DFT results

crystal & space group & case & measured & theory & result \\
\hline
C & Fd-3m & on the r2SCAN structure & band gap = 5.5 eV (diamond, bulk) & QSGW with the vertex & theoretical energy band gap 5.9 eV \\
Ce3Ga3Ge2O10S3 & P-62c & - & - & r²SCAN0 & E_form -2.5 eV per atom \\
ilmenite FeTiO3 & R-3 & - & formation enthalpy = -1231.9 kJ/mol (ilmenite, 298.15 K) & revPBE+D3 & E_form -2.1 eV per atom \\
tetragonal Nb5Ge3 & - & - & - & HSE06 & E_form -0.6 eV per atom \\
tetragonal perovskite barium titanate & - & - & smallest direct gap = 3.05 eV (tetragonal, single crystal, 298 K, from k^2 extrapolation, optical absorption edge) & B3LYP & theoretical minimum vertical gap between the valence and conduction bands 4.29 eV \\
cubic yttrium oxide & - & - & volume = 14.90 Å³/atom (295 K, diffraction) & vdW-DF-cx & volume per atom 15 A^3/atom \\
TlGaTe2 & I4/mcm & - & Debye temperature = 155 K (TlSe type) & revPBE & longitudinal elastic wave velocity 2.10 km s⁻¹; S-wave velocity V_S 1.15 km s⁻¹; Debye temp. 114 K \\
Ti2Ag & I4/mmm & - & a = 2.95 Å (MoSi2 type (C11b)) & LDA & cell parameter a 2.847 angstrom; c lattice constant 11.850 angstrom \\
K2Ca(CO3)2 & R-3m & - & - & optB88-vdW & C33 55.5 GPa; C44 12.5 GPa; C66 43.4 GPa \\
OsAl2 & I4/mmm & - & - & HSEsol & theoretical energy band gap 1.0 eV \\
matlockite-type bismuth oxyiodide & - & - & a = 3.984, c = 9.128 Å (tetragonal) & vdW-DF3-opt2 & cell parameter a 4.009 angstrom; c lattice constant 9.170 angstrom \\
B20 osmium monosilicide & - & - & formation enthalpy = -65.2 kJ/mol (298 K) & LDA & E_form -0.4 eV per atom \\